CdHg3S4 (R3m), at 0.5 GPa by SevenNet-0 (machine-learned potential) -> average volume per atom 27 Å³/atom
yttrium titanium nitride YTiN (P4/nmm, #129) by PBEsol -> average volume per atom 16 Å³/atom
ZrVPb (I4/mmm) by HSE06 -> average volume per atom 20 Å³/atom
potassium bismuth oxide KBiO2 (C2/c, #15) by PET-MAD-S 1.6+D3(BJ) (machine-learned potential) -> average volume per atom 19 Å³/atom; vs experiment: volume = 18.92 Å³/atom (diffraction)
AgScGeO4 (I-4) by r2SCAN -> average volume per atom 16 Å³/atom
indium gallium aluminum arsenide InGa2Al2As5 (Imm2, #44) by PBEsol -> average volume per atom 24 Å³/atom
silver indium telluride AgInTe2 (I-42d, #122) by PET-MAD-S 1.6 (machine-learned potential) -> average volume per atom 34 Å³/atom; vs experiment: volume = 33.02 Å³/atom (diffraction)
SbSc2Se (P4/mmm, #123) by MS-B86bl -> average volume per atom 23 Å³/atom
ordered GaP0.8As0.2 (Imm2, #44) by LDA -> average volume per atom 20 Å³/atom
BaF6Si (R-3m, #166), +2% uniaxial strain along [0001] by HSE06 -> average volume per atom 13 Å³/atom; vs experiment: unstrained BaF6Si (R-3m): volume = 13.08 Å³/atom (diffraction)
Pt3Pd3Ag3AlIn2 (Cmm2) by HSE06 -> average volume per atom 16 Å³/atom
Pt4Pd6LiAu (I4/mmm) by r2SCAN -> average volume per atom 15 Å³/atom
PdGa2 intermetallic (Fm-3m, #225) by r2SCAN -> average volume per atom 17 Å³/atom
AuInPd2 intermetallic (P4mm, #99) by r2SCAN-L -> average volume per atom 17 Å³/atom
lanthanum scandium indium nitride LaSc2InN4 (Pmmm, #47) by r2SCAN -> average volume per atom 14 Å³/atom
Cl5Fr2OW (I4mm, #107), at 8 GPa by PET-MAD-S 1.6 (machine-learned potential) -> average volume per atom 24 Å³/atom